{"compound": "WCr3O8", "space_group": "Cmmm, No. 65", "system": "neutral oxygen vacancy defect (site 1 of 3), 24-atom supercell, elemental reference states", "method": "DFT (PBE)", "remark": "doubtful: it includes the strain energy of another functional's geometry", "formation energy [eV]": 4.2}
{"compound": "GeC3O8", "space_group": "C2, No. 5", "system": "boron at the carbon position (site 2 of 2), site fraction 1/6", "method": "DFT (r2SCAN)", "remark": "doubtful: it includes the strain energy of another functional's geometry", "substitution energy [eV]": -2.9}
{"compound": "Sr2CaReS6", "space_group": "I4/m, No. 87", "method": "revPBE", "remark": "doubtful: it includes the strain energy of another functional's geometry", "formation energy [eV/atom]": -1.1}
{"compound": "MgO", "system": "thin (001)-oriented layer, ca. 10 Å thick, outermost magnesium exchanged for germanium", "method": "optB86b-vdW", "ionization energy [eV]": 5.2}
{"compound": "W2MoO9", "space_group": "P-3m1, No. 164", "method": "PET-OMAD-S (machine-learned potential)", "volume [Å³/atom]": 14}
{"compound": "ordered Mg0.5Zn0.5O (11-20)", "space_group": "R-3m, No. 166", "system": "6.1-Å-thick slab", "method": "PET-OMat-S (machine-learned potential)", "surface energy [J/m2]": 1.6}
{"compound": "CuPt-ordered Ga2PAs", "space_group": "R3m", "system": "(11-20) surface, 5.8 Å film", "expt.": "bulk GaP0.5As0.5 (alloy, F-43m): band gap = 2.05 eV", "method": "HSE06@PBE", "calculated band gap [eV]": 0.8}
{"compound": "theta-Al2Cu", "space_group": "I4/mcm", "system": "Pt substituting for Cu, 25% Pt", "method": "optB88-vdW", "density of states within about 0.4 eV of the Fermi level [states/eV per atom]": 0.348}
{"compound": "Ti3VO8", "space_group": "P1, No. 1", "system": "neutral oxygen vacancy defect (site 7 of 8), 36-atom supercell, elemental reference states", "method": "DFT (PBEsol)", "formation energy [eV]": 4.9}
{"compound": "CoP2 (010)", "space_group": "P21/c, No. 14", "system": "5.5-Å-thick slab", "method": "PW91", "ionization energy [eV]": 5.2}
{"compound": "AlCu", "space_group": "R-3m", "system": "Mn substituting for Cu, 1 in 16", "method": "DFT-LDA", "substitution energy [eV]": 0.4}
{"compound": "W3MoSSe7", "space_group": "P3m1, No. 156", "system": "neutral selenium on the tungsten site (site 2 of 3), 36-atom supercell", "method": "PBE+D3(BJ)", "mean outward shift of the defect site's first shell of neighbours [Å]": 0.127, "largest shift of a host atom [Å]": 0.204}
{"compound": "ordered Hf0.5Zr0.5O2", "space_group": "P21, No. 4", "system": "neutral zirconium on the hafnium site, 24-atom supercell", "method": "HSE06@PBE", "calculated widest gap near the Fermi level [eV]": 5.980, "calculated gap between filled and empty levels [eV]": 5.980}
{"compound": "SrAlSi (11-20)", "space_group": "P-6m2, No. 187", "system": "10.6-Å-thick slab", "method": "WC", "remark": "doubtful: it includes the strain energy of another functional's geometry", "surface energy [J/m2]": 1.0}
{"compound": "CoCu (11-20)", "space_group": "R-3m, No. 166", "system": "6.1-Å-thick slab", "method": "DFT (PBE)", "net magnetic moment [μB/atom]": 0.8}
{"compound": "rock-salt SnSe", "space_group": "Fm-3m", "expt.": "a = 6.02 Å (halite, 298 K); SnSe (orthorhombic distorted rock salt, Pnma): density = 6.18 g/cm³ (300 K)", "method": "DFT (r2SCAN)", "lattice constant a [Å]": 6.008, "density [g/cm³]": 6.054, "mean distance to the nearest neighbour [Å]": 3.004, "shortest distance between two atoms [Å]": 3.004}
{"compound": "A15 Nb3Al", "space_group": "Pm-3n", "system": "neutral Al vacancy, 32-atom cell, Al-rich", "method": "PET-OMat-S (machine-learned potential)", "formation energy [eV]": 3.6}
{"compound": "Mg2Cd3Te5", "space_group": "P1", "method": "DFT (PBE)", "lattice constant a [Å]": 4.653, "lattice constant b [Å]": 4.653, "lattice constant c [Å]": 19.14}
{"compound": "KNa3Te2O6", "space_group": "P-3, No. 147", "method": "DFT-LDA", "mean electron effective mass [m_e]": 1.51}
{"compound": "In2Ga5P7", "space_group": "Imm2, No. 44", "method": "SevenNet-0 (machine-learned potential)", "shear modulus (Hill average) [GPa]": 29.23, "Young's modulus (Hill average) [GPa]": 76.84, "Poisson's ratio (Hill average)": 0.314, "Vickers hardness (empirical estimate) [GPa]": 4.414}
{"compound": "ordered Hf0.5Zr0.5Se2", "space_group": "R-3m, No. 166", "system": "neutral selenium vacancy defect (next to 1 Hf, 3 Se and 3 Zr), 24-atom supercell, elemental reference states", "method": "DFT (PBEsol)", "formation energy [eV]": 0.6}
{"compound": "In2Al4NAs5", "space_group": "P3m1, No. 156", "system": "neutral indium on the aluminum site (site 2 of 4), 36-atom supercell", "method": "PBE+rVV10L", "calculated gap between filled and empty levels [eV]": 0.000}
{"compound": "ScAl2N3", "space_group": "Immm, No. 71", "system": "neutral hydrogen in an interstitial position, 30-atom supercell, elemental reference states", "method": "DFT-LDA", "remark": "doubtful: it includes the strain energy of another functional's geometry", "formation energy [eV]": 2.0}
{"compound": "BaGaBO3H2", "space_group": "P63/m", "system": "Ge substituting for B, 25% Ge", "method": "DFT (PBEsol)", "net spin moment of the cell [μB]": 1, "largest spin moment on one atom [μB]": 0.207}
{"compound": "w-BN", "expt.": "BN (F-43m): volume = 5.91 Å³/atom (diffraction)", "method": "PET-OMat-S (machine-learned potential)", "volume [Å³/atom]": 6}
{"compound": "WMo2Si6", "space_group": "C222", "system": "neutral W vacancy, 36-atom cell, from the pure elements", "method": "DFT (r2SCAN)", "formation energy [eV]": 2.7}
{"compound": "Mg5ZnO6 (100)", "space_group": "C2/m, No. 12", "system": "6.3-Å-thick slab", "method": "DFT (r2SCAN)", "surface energy [J/m2]": 1.1}
{"compound": "MgGeO3", "space_group": "C2/m", "system": "(001) surface, 11.9 Å film", "method": "DFT (r2SCAN)", "electron affinity [eV]": 4.4}
{"compound": "ordered Cd0.6Zn0.4O", "space_group": "R-3m, No. 166", "system": "neutral cadmium vacancy defect (site 1 of 2), 30-atom supercell, elemental reference states", "method": "DFT (r2SCAN)", "remark": "doubtful: it includes the strain energy of another functional's geometry", "formation energy [eV]": 4.0}
{"compound": "CaCl2-type TiO2", "space_group": "Pnnm, No. 58", "system": "biaxially strained by -1.5% in the (100) plane", "expt.": "unstrained TiO2 (anatase, I41/amd): band gap = 3.29 eV", "method": "GFN1-xTB (tight binding)", "remark": "doubtful: it relaxed to a cell whose proportions differ from the given one's by over 8%", "calculated widest gap near the Fermi level [eV]": 1.367, "calculated gap between filled and empty levels [eV]": 1.367}
{"compound": "ordered W0.5Mo0.5O3", "space_group": "P4mm, No. 99", "system": "neutral molybdenum interstitial, biaxial ε∥ = -1.5% on (001), 32 atoms/cell", "method": "DFT (PBE)", "largest shift of a host atom [Å]": 0.534}
{"compound": "YLuCl6", "space_group": "C2, No. 5", "method": "DFT (PBE)", "remark": "doubtful", "mean electron effective mass [m_e]": 1.26}